compound & space group & case & theory & remark & result & measured \\
\hline
rock-salt InTe & - & +1% isotropic strain within the (001) plane & GGA-PBE & - & mean atomic volume 31.4 Å3/atom & unstrained InTe (Fm-3m): volume 29.22 Å³/atom (diffraction) \\
orthorhombic SiP$_2$ & Pbam, no. 55 & - & HSE06@PBE & - & theoretical minimum direct band gap 1.834 eV & optical gap 1.89 eV (300 K, optical absorption) \\
Mo3 S4 Te2 & - & free-standing 2D crystal, uniaxial strain of +1.6% parallel to the shortest primitive vector & PBE0@PBE & doubtful & E$_{vac}$ − E$_{CBM}$ 2.73 eV & - \\
WMoN2 & P3m1 & P3m1 order with 6% unlike pairs & GGA-PBE & - & ρ 12.56 g/cm3; average distance from each atom to its closest neighbor 2.165 Å; lattice parameter a 2.859 Å; lattice constant c 23.00 Å & - \\
Co1 Pd1 Si2 & P2$_1$, no. 4 & -1.2% [100] uniaxial strain & DFT-LDA & - & density of states within about 0.2 eV of the Fermi energy 0.408 states/eV per atom; strain energy 0.910 meV atom⁻¹; σ (uniaxial, tension positive) -2.100 GPa & - \\
ordered Sc$_{0.5}$Al$_{0.5}$N & P4/mmm, no. 123 & +2% [100] uniaxial strain, lateral dimensions fixed & RPBE & - & strain energy 5.262 meV atom⁻¹; σ (uniaxial, tension positive) 8.293 GPa & - \\
Ca1 H2 O2 & - & free-standing 2D crystal, constrained to the CdH$_2$O$_2$ lattice & HSE & - & ionization energy 6.01 eV & - \\
WMoS4 & - & sheet & PW91 & - & E$_{vac}$ − E$_{CBM}$ 4.26 eV & - \\
Ni2Cu5 & R-3m & -2.4% biaxial strain in the (0001) plane & GGA-PBEsol & - & theoretical band gap E$_g$ 0.00 eV & - \\
SnSiO4 & Cmmm & - & DFT-LDA & - & Debye temperature Θ$_D$ from the average sound velocity 734.6 K & - \\
O3 Sr1 Ti1 & R3m, no. 160 & - & GGA-PBEsol & - & ρ 5.144 g/cm3; average distance from each atom to its closest neighbor 2.071 Å; lattice parameter a 5.511 Å; lattice constant c 6.755 Å; mean Sr-site bond distance (CN = 12) 2.757 Å & O3 Sr1 Ti1 (Pm-3m): density 5118 kg/m³, or 5.118 g/cm³ (single crystal) \\
perovskite TiFeO$_3$ & - & - & GGA-PBEsol & not the ground state & lattice parameter a 5.199 Å; cell parameter along the b axis 7.403 Å; lattice constant c 5.099 Å; ρ 5.135 g/cm3; average distance from each atom to its closest neighbor 1.967 Å; distance from oxygen to the closest atom in its first coordination shell 1.951 Å & TiFeO3 (R-3): density 4.72 g/cm³ \\
N3 Nb2 Ta4 & Cm, no. 8 & -1% isotropic strain within the (001) plane & r²SCAN & - & mean atomic volume 13.2 Å3/atom & - \\
Hf2Zr3O10 & I4/mmm & -1% biaxial strain in the (001) plane & PET-OMAD-S (machine-learned potential) & - & mean atomic volume 10.5 Å3/atom & - \\
S3 W1 & Pm$\bar{3}$m, no. 221 & - & GGA-PBEsol & - & mean atomic volume 25.0 Å3/atom & - \\
MoGe & P213 & +2% biaxial strain in the (001) plane & GGA-PBE & - & ρ 8.713 g/cm3; average distance from each atom to its closest neighbor 2.523 Å; distance from germanium to the closest atom in its first coordination shell 2.523 Å; largest Ge–ligand distance in the first coordination shell 3.148 Å; strain component in the direction normal to (001) -1.206 % & - \\
Te2 Zr1 & - & free-standing 2D crystal & GGA-PBE & without LO-TO splitting & maximum zone-center phonon frequency (no LO-TO splitting) 210 1/cm & - \\
Pt1 Y2 Zn1 & P4/mmm, no. 123 & -0.5% isotropic strain within the (001) plane & r²SCAN & - & density of states within about 0.2 eV of the Fermi energy 0.525 states/eV per atom; mean Fermi velocity ⟨v$_F$⟩ 5.052 10⁵ m/s; strain energy 0.665 meV atom⁻¹; ⟨σ$_∥$⟩ (tension positive) -0.747 GPa & - \\
Al2 In1 N4 Y1 & Cm, no. 8 & constrained to the YInGa$_2$N$_4$ lattice & r²SCAN & - & average electron effective mass 0.20 m_0 & - \\
Cu1 Mn1 O2 & P$\bar{1}$, no. 2 & +3% [001] uniaxial strain, lateral dimensions fixed & GGA-PBE & - & average distance from each atom to its closest neighbor 1.897 Å; distance from copper to the closest atom in its first coordination shell 1.883 Å; largest Cu–ligand distance in the first coordination shell 1.883 Å & - \\
Li3As & Pm-3m & - & GGA-PBEsol & - & density of states within about 0.2 eV of the Fermi energy 0.460 states/eV per atom; shear modulus (VRH average) 18.36 GPa; Hill-averaged Young's modulus 47.01 GPa; elastic constant C$_{11}$ 51.92 GPa; elastic constant C$_{12}$ 27.53 GPa; elastic constant C$_{44}$ 24.15 GPa & - \\
Al1 Ga1 O3 & R3c, no. 161 & - & DFT-LDA & - & lattice parameter a 4.851 Å; lattice constant c 13.09 Å; ρ 5.405 g/cm3; average distance from each atom to its closest neighbor 1.871 Å; distance from oxygen to the closest atom in its first coordination shell 1.863 Å; largest O–ligand distance in the first coordination shell 2.072 Å & - \\
ordered PbGe$_{0.5}$Sn$_{0.5}$ & P3m1, no. 156 & - & r²SCAN & - & density of states within about 0.2 eV of the Fermi energy 0.219 states/eV per atom; mean Fermi velocity ⟨v$_F$⟩ 4.134 10⁵ m/s & - \\
As1 O8 Sb1 Ta2 & P1, no. 1 & - & GGA-PBEsol & - & average electron effective mass 1.53 m_0 & - \\